formula	space group	case	method	remark	result	experimental value
monoclinic Ga3In5Se5S3	Cm	point defect Cd_In (site 3 of 5), 20% Cd-doped	r2SCAN+D3(BJ)	-	a 32.73 Å; b-axis lattice constant 3.905 Å; lattice parameter c 6.756 Å; average distance from the impurity site to the 4 nearest atoms 2.571 Å; change in average atomic volume -0.419 %	-
Ru2CoNi2Al5	P4mm	-	r2SCAN	-	a 2.948 Å; lattice parameter c 14.19 Å	-
tetragonal CdBeGeO4	I-4	point defect Al_Be, 1/5 substitution	r2SCAN	-	a 4.859 Å; lattice parameter c 7.463 Å; average distance from the impurity site to the 4 nearest atoms 1.755 Å; change in average atomic volume 4.163 %	-
fluorite-type nickel disilicide	-	point defect Ti_Si, 1/16 substitution	r2SCAN	-	a 5.408 Å; average distance from the impurity site to the 4 nearest atoms 2.381 Å; change in average atomic volume 1.024 %	-
Rh2Cr2C	-	(10-11) slab, slab thickness of about 9 Å, surface indexed in the ordered cell	PBEsol	-	a 2.709 Å; b-axis lattice constant 17.35 Å; nearest-neighbor distance averaged over all atoms 2.173 Å; distance between the outermost atomic planes 8.431 Å	-
triclinic GaIn6As7	P1	-	r2SCAN	-	a 6.045 Å; b-axis lattice constant 7.399 Å; lattice parameter c 9.554 Å	-
rhombohedral ReSrF6	R-3	point defect Nb_Re, 1/4 substitution	PBEsol	-	a 6.085 Å; lattice parameter c 15.10 Å; average distance from the impurity site to the 6 nearest atoms 1.969 Å; change in average atomic volume 1.060 %	-
tugtupite (AlBeNa4Si4O12Cl)	-	point defect Cd_Na, 1/8 substitution	r2SCAN	-	a 8.644 Å; lattice parameter c 8.903 Å; average distance from the impurity site to the 5 nearest atoms 2.662 Å; change in average atomic volume 0.879 %	-
tetragonal sodium tetrathioantimonate	P-421c	-	HSE06	-	a 7.173 Å; lattice parameter c 7.357 Å; calculated density 2.798 g cm⁻³; nearest-neighbor distance averaged over all atoms 2.562 Å; closest atom–atom distance 2.334 Å	a = 7.145, c = 7.277 Å (tetragonal)
NbTe2	-	Fe substituting for Nb in a sheet, 1 in 12	r2SCAN	-	a 3.712 Å; distance between the outermost atomic planes 3.677 Å; average distance from the impurity site to the 6 nearest atoms 2.682 Å; relative variation of the area per atom -0.026 %	-
tetragonal ordered Mg0.5Zn0.5S	P-4m2	point defect Sb_Zn, 1/8 substitution	r2SCAN	-	a 4.007 Å; lattice parameter c 5.423 Å; average distance from the impurity site to the 4 nearest atoms 2.722 Å; change in average atomic volume 3.203 %	-
rhombohedral IrCa4O6	R-3c	point defect Nb_Ir, 1/4 substitution	r2SCAN	-	a 9.343 Å; lattice parameter c 11.21 Å; average distance from the impurity site to the 6 nearest atoms 1.992 Å; change in average atomic volume 1.080 %	-
monoclinic Ag3RbSe2	C2/m	-	HSE06	-	a 16.82 Å; b-axis lattice constant 4.449 Å; lattice parameter c 9.062 Å; calculated density 6.096 g cm⁻³; nearest-neighbor distance averaged over all atoms 2.773 Å; conventional-cell β 114.3 deg	a = 16.654, b = 4.407, c = 8.854 Å (diffraction, on the paper's own axes)
trigonal RbGeVCl6	P312	-	PBEsol	-	a 6.514 Å; lattice parameter c 7.159 Å; calculated density 2.662 g cm⁻³; nearest-neighbor distance averaged over all atoms 2.491 Å; closest atom–atom distance 2.365 Å	-
rhombohedral Bi2CaLi2Na2	R-3m	-	r2SCAN	-	a 4.944 Å; lattice parameter c 26.34 Å	-
tetragonal Mo5Nb2Ti	I4/mmm	point defect Cr_Mo (next to 2 Mo, 4 Nb and 2 Ti), 5% Cr-doped	r2SCAN	-	a 6.354 Å; lattice parameter c 6.350 Å; average distance from the impurity site to the 8 nearest atoms 2.725 Å; change in average atomic volume -0.737 %	-
rhombohedral Ni2Fe2Mn	R-3m	point defect Cu_Fe, 1/14 substitution	r2SCAN	-	a 4.104 Å; lattice parameter c 12.22 Å; average distance from the impurity site to the 8 nearest atoms 2.457 Å; change in average atomic volume 0.058 %	-
orthorhombic Ag2LiRbBr4	I222	-	r2SCAN	-	a 7.166 Å; b-axis lattice constant 7.765 Å; lattice parameter c 8.554 Å	-
tetragonal GaHg2CuSe4	I-4	point defect Zn_Ga, 1/5 substitution	r2SCAN	-	a 5.920 Å; lattice parameter c 11.55 Å; average distance from the impurity site to the 4 nearest atoms 2.449 Å; change in average atomic volume -0.261 %	-
rhombohedral HgBeS2	R3m	-	r2SCAN	-	a 3.751 Å; lattice parameter c 19.34 Å	-
Cd3ZnO4	Pmn21	P substituting for O (site 2 of 3), 1 in 16	r2SCAN	-	a 7.015 Å; b-axis lattice constant 6.104 Å; lattice parameter c 5.752 Å; average distance from the impurity site to the 4 nearest atoms 2.455 Å; change in average atomic volume 2.508 %	-
rhombohedral ordered In1.5Al0.5O3	R-3	point defect Zn_Al (site 1 of 2), 1/4 substitution	r2SCAN	-	a 8.900 Å; lattice parameter c 10.53 Å; average distance from the impurity site to the 6 nearest atoms 2.030 Å; change in average atomic volume 1.399 %	-
trigonal HgCdSeTe	P3m1	-	r2SCAN	-	a 4.505 Å; lattice parameter c 14.72 Å	-
rhombohedral Fe3VZr2	R-3m	point defect Mn_Fe, 1/12 substitution	PBEsol	-	a 5.045 Å; lattice parameter c 11.49 Å; average distance from the impurity site to the 12 nearest atoms 2.681 Å; change in average atomic volume 0.511 %	-
orthorhombic Cu5Pd5Y2	Pmmm	point defect Pt_Pd (next to 4 Cu, 5 Pd and 3 Y), 1/10 substitution	r2SCAN	-	a 4.320 Å; b-axis lattice constant 5.001 Å; lattice parameter c 8.927 Å; average distance from the impurity site to the 12 nearest atoms 2.788 Å; change in average atomic volume 0.164 %	-
Ge3Bi12Si2Te19	P31m	far pair	r2SCAN+rVV10	-	a 7.504 Å; lattice parameter c 24.05 Å	-
tetragonal Pt4Ti2HfSb4	I-42m	point defect Nb_Ti, 1/8 substitution	r2SCAN	-	a 6.273 Å; lattice parameter c 12.29 Å; average distance from the impurity site to the 4 nearest atoms 2.666 Å; change in average atomic volume 0.347 %	-
Fe6Ga2N	P4/mmm	V substituting for Fe (12-fold site), 1 in 24	r2SCAN	doubtful	a 3.766 Å; lattice parameter c 7.412 Å; average distance from the impurity site to the 12 nearest atoms 2.616 Å; change in average atomic volume 0.044 %	-
tetragonal AlCuTi	I4mm	point defect Au_Cu, 1/9 substitution	r2SCAN	-	a 2.853 Å; lattice parameter c 10.69 Å; average distance from the impurity site to the 12 nearest atoms 2.751 Å; change in average atomic volume 1.643 %	-
rhombohedral ZnIrSr2	R3m	-	r2SCAN	-	a 4.342 Å; lattice parameter c 23.97 Å	-
CoPt3Ni4	Cm	Pb substituting for Pt (site 3 of 3), 1 in 12	PBEsol	-	a 15.29 Å; b-axis lattice constant 3.725 Å; lattice parameter c 3.606 Å; average distance from the impurity site to the 12 nearest atoms 2.672 Å; change in average atomic volume 1.480 %	-
tetragonal Al2Ir3Ta	P4/mmm	point defect Ni_Al, 1/8 substitution	r2SCAN	-	a 2.908 Å; lattice parameter c 10.03 Å; average distance from the impurity site to the 8 nearest atoms 2.569 Å; change in average atomic volume -0.366 %	-